Crystal  Space group  System  observed  Functional  Remark  Result
TiMo  Cmmm, no. 65  -  -  DFT-LDA  -  enthalpy of formation -0.1 eV/atom
InBPSb  R3m, no. 160  lattice fixed to that of InBPAs  -  GGA-PBEsol  -  C44 25.15 GPa; polycrystalline Poisson's ratio ν (Hill average) 0.348; polycrystalline longitudinal sound velocity 5.469 km/s; transverse sound velocity vt of the polycrystalline aggregate 2.641 km/s; elastic Debye temperature θD 330.1 K
SiSbAsO7  P63, no. 173  (11-20) biaxial strain, ε∥ = +2.4%, ε⊥ = 0  -  GGA-PBE  -  electron effective mass 0.51 m₀
NbV2MoS6  R3, no. 146  (0001) biaxial strain, ε∥ = +1.5%, ε⊥ = 0  -  GGA-PBE  doubtful  density of states N(E) averaged over approximately EF ± 0.2 eV 0.613 states/eV per atom; spin polarization ratio near the Fermi energy 12.17 %; maximum local spin moment 0.998 Bohr magnetons
B4N3Sb  P-6m2  -  -  PBE+D3(BJ)  -  volume 13 Å3/atom
Ge2MoCrTe6  -  isolated sheet, uniaxial ΔL/L0 = +0.5% along the in-plane direction orthogonal to a shortest lattice vector  -  PET-OMat-S (machine-learned potential)  -  elastic strain energy 0.138 meV per atom; 2D uniaxial stress σ (positive in tension) 0.226 N/m
In3NPAs  P3m1  -  -  PET-MAD-S 1.6 (machine-learned potential)  without LO-TO splitting  highest phonon wavenumber at q = 0 (without LO–TO splitting) 513 cm-1
ordered Ta0.25Nb0.75O2  C2/m, no. 12  at p = 15 GPa  -  GGA-PBEsol  -  theoretical band-gap energy 0.0 eV
Ge3Sn  P-4m2  +1% biaxial strain in the (100) plane  -  GGA-PBE  -  density of states N(E) averaged over approximately EF ± 0.2 eV 0.072 states/eV per atom; elastic strain energy 1.621 meV per atom; average in-plane stress (tensile positive) 1.067 GPa
Mg2CuO3  P-3m1, no. 164  -  -  MACE-MPA-0 (machine-learned potential)  -  enthalpy of formation -2.0 eV/atom
Y2ScTiO6  I4/m  -  -  MACE-MPA-0 (machine-learned potential)  without LO-TO splitting  highest phonon wavenumber at q = 0 (without LO–TO splitting) 694 cm-1
ScAlGa2O6  Cm, no. 8  -  -  r²SCAN  -  volume 10 Å3/atom
2H-WS2  P63/mmc  -  a = 3.155, c = 12.35 Å (hexagonal), density = 7.733 g/cm³ (tungstenite, hexagonal, 299 K, X-ray cell volume)  r2SCAN+D3(BJ)  -  a-axis length 3.167 Å; c-axis length 12.41 Å; calculated density 7.638 g/cm³; ⟨dNN⟩ 2.404 Å; minimum first-shell coordination distance d_min of S 2.404 Å; longest center-to-vertex distance in the S coordination polyhedron 2.404 Å
InB2N2P  P3m1, no. 156  -  -  GGA-PBEsol  -  volume 11 Å3/atom
ordered Cd0.5Zn0.5SnO3  R3, no. 146  -  -  MACE-MPA-0 (machine-learned potential)  -  bulk modulus B0 129 GPa
CrNbCSi  R3m, no. 160  under biaxial strain of -1.6% in the (0001) plane  -  GGA-PBE  -  density of states N(E) averaged over approximately EF ± 0.2 eV 0.890 states/eV per atom; Fermi velocity averaged over the Fermi surface 2.723 10⁵ m/s; spin polarization ratio near the Fermi energy -16.14 %; maximum local spin moment 0.384 Bohr magnetons
Sr2HfZrO6  P4/mbm  -2.4% biaxial strain in the (001) plane  -  GGA-PBE  -  electron effective mass 0.73 m₀
CaPbTi2O6  P4mm, no. 99  -  -  GW (G0W0@PBE)  -  theoretical lowest direct band-gap energy E_dir 3.751 eV
ordered InSb0.5As0.5  P-4m2, no. 115  -  -  DFT-LDA  -  enthalpy of formation -0.1 eV/atom
Pb2TiBiO6  Fm-3m  -  -  r²SCAN  doubtful: it includes the strain energy of another functional's geometry  enthalpy of formation -1.8 eV/atom
alpha-stannous oxide  -  -  volume = 17.46 Å³/atom (diffraction)  vdW-DF2  doubtful: it relaxed to a cell whose proportions differ from the given one's by over 8%  volume 22 Å3/atom
Ni4TiSiO8  F-43m, no. 216  lattice fixed to that of Ni4TiGeO8  -  PBEsol+U  -  maximum local spin moment 1.678 Bohr magnetons
AlB2P3  Fmm2  -  -  PET-MAD-S 1.6 (machine-learned potential)  doubtful: it includes the strain energy of another functional's geometry  enthalpy of formation 0.0 eV/atom
Mg2SiO4 (dimagnesium silicate)  I4/mmm, no. 139  -  Mg2SiO4 (olivine, Pnma): formation enthalpy = -2175.7 kJ/mol (298.15 K)  RPBE  doubtful: it includes the strain energy of another functional's geometry  enthalpy of formation -2.3 eV/atom
Ga3AlN3P  P3m1  -  -  vdW-DF-C09  -  volume 13 Å3/atom
ScAlIn2O6  R3  -4.5% uniaxial strain along [0001], other dimensions held  -  PBEsol0  -  theoretical lowest direct band-gap energy E_dir 4.994 eV
rock-salt niobium(IV) carbide  -  -  volume = 11.16 Å³/atom (diffraction)  optB86b-vdW  -  volume 11 Å3/atom
monoclinic hafnium dioxide  P21/c, no. 14  -  formation enthalpy = -1144.7 kJ/mol (monoclinic, 298 K)  SevenNet-0 (machine-learned potential)  -  enthalpy of formation -3.6 eV/atom
ordered Sc0.5In0.5N  P3m1, no. 156  under biaxial strain of +3.6% in the (0001) plane  -  GGA-PBE  doubtful  static k value 16
ZrSi3O8  C222  -  -  GGA-PBE  -  calculated density 4.110 g/cm³; ⟨dNN⟩ 1.818 Å; a-axis length 5.156 Å; b-axis length 9.163 Å; c-axis length 5.191 Å; mean bond length between the Si site and its 6 nearest neighbours 1.830 Å
Zr3Si3N8  P-6, no. 174  under biaxial strain of +0.8% in the (0001) plane  -  GGA-PBE  -  a-axis length 8.466 Å; c-axis length 3.159 Å; calculated density 3.980 g/cm³; ⟨dNN⟩ 1.850 Å; minimum first-shell coordination distance d_min of Zr 2.014 Å; longest center-to-vertex distance in the Zr coordination polyhedron 2.130 Å
Li2ZnTiH8  P-1, no. 2  uniaxial [001] strain of +3%  -  mBJ  doubtful  electron effective mass 1.54 m₀